Computed values

formula; symmetry; system; theory; remark; result; observed
Mn2PdZn; P4/mmm, #123; -0.5% (001) biaxial strain; PBE; -; out-of-plane strain ε⊥ for the (001) orientation 0.923 %; -
ordered AlP0.25As0.75; Pmm2, #25; -; r2SCAN; -; E_f -0.66 eV atom⁻¹; -
LaCuPb; P63/mmc, #194; -; rev-vdW-DF2; doubtful: it includes the strain energy of another functional's geometry; E_f -0.42 eV atom⁻¹; -
CsKAgBiBr6; F-43m, #216; +0.75% (110) biaxial strain; PBEsol; doubtful; conduction-band effective mass 0.28 m0; -
Ga; Cmce; +2% uniaxial strain along [010]; PBEsol; -; "DOS within ~0.2 eV of EF 0.209 states/eV per atom; mean Fermi velocity ⟨vF⟩ 8.039 10⁵ m/s; E_strain 2.670 meV atom⁻¹; uniaxial stress σ (positive in tension) 2.210 GPa"; -
Cd4SnSiO8; F-43m, #216; -; PBE+D3; -; E_f -1.48 eV atom⁻¹; -
NaAsF6; R-3, #148; -; PBEsol; -; mh* (harmonic average over directions) 4.258 m0; -
vacancy-ordered double perovskite Cs2SnI6; -; -; LDA; -; volume 40.7 Å^3/atom; volume = 43.67 Å³/atom (293 K, diffraction)
Cs2ZrF4I2; P4/mmm, #123; -; PBE; without LO-TO splitting; maximum zone-center phonon frequency (no LO-TO splitting) 536 cm^-1; -
half-Heusler TiCoSb; -; uniaxial strain ε = -1.2% along [110]; PET-MAD-S 1.6+D3(BJ) (machine-learned potential); -; volume 16.3 Å^3/atom; -
SnSiSSe3; -; sheet; PW91; doubtful; electron affinity χ 5.73 eV; -
ZnSnGe2O7; C2; -; mBJ; -; conduction-band effective mass 0.37 m0; -
rock-salt TiN; Fm-3m; +1% uniaxial strain along [111]; PBE; -; "DOS within ~0.2 eV of EF 0.429 states/eV per atom; mean Fermi velocity ⟨vF⟩ 6.937 10⁵ m/s; E_strain 1.131 meV atom⁻¹; uniaxial stress σ (positive in tension) 3.951 GPa"; -
LiZn3B; P6/mmm; at 6 GPa; PBE; -; "lattice parameter along the a axis 5.129 Å; cell length c 5.655 Å; ρ 5.514 g/cm³; average distance from each atom to its closest neighbor 2.295 Å; shortest bond length from Li to its first coordination sphere 2.827 Å; largest Li–ligand distance in the first coordination shell 3.010 Å"; -
ordered Mg0.5Zn0.5O; P3m1, #156; +1.2% (0001) biaxial strain; HSE06@PBE; -; computed smallest valence-to-conduction band gap at the same k-point 3.445 eV; Mg0.5Zn0.5O (alloy, P63mc): band gap = 4.5 eV (film)
RuPdSi2; P21, #4; -; PBEsol; -; average distance from the Ru site to its 13 nearest neighbors 2.703 Å; -
CsSnClIBr; P4/mmm; +2.4% uniaxial strain along [100]; PBE0@PBE; -; computed band gap 1.44 eV; -
TaNb2C3; Amm2; -; PBEsol; -; volume 11.3 Å^3/atom; -
MnCoPt6; P4/mmm; -; revTPSS; -; computed band gap 0.00 eV; -
AuCuGe2; P-3m1, #164; +2% (10-10) biaxial strain; PBE; -; "cell length c 5.372 Å; ρ 9.245 g/cm³; average distance from each atom to its closest neighbor 2.593 Å; shortest bond length from Ge to its first coordination sphere 2.561 Å; largest Ge–ligand distance in the first coordination shell 2.743 Å; out-of-plane strain ε⊥ for the (10-10) orientation -2.362 %"; -
Ru2PtPd2Ni3; Pmm2, #25; constrained to the Fe2PtPd2Ni3 lattice; PBEsol; -; "average distance from each atom to its closest neighbor 2.565 Å; average distance from the Ru site to its 12 nearest neighbors 2.601 Å"; -
ScInAl2As4; I4/mmm, #139; -; r2SCAN; -; "lattice parameter along the a axis 5.457 Å; cell length c 10.94 Å; ρ 5.236 g/cm³; average distance from each atom to its closest neighbor 2.728 Å"; -
ordered W0.75Mo0.25S2; Imm2, #44; uniaxial strain ε = -2% along [100]; GFN1-xTB (tight binding); -; computed smallest valence-to-conduction band gap at the same k-point 1.835 eV; W0.75Mo0.25S2 (alloy, P63/mmc): band gap = 2.27 eV (1 layer, 300 K, scanning tunnelling spectroscopy)
SI; Aea2, #41; -; HSE06@PBE; -; computed band gap 1.98 eV; -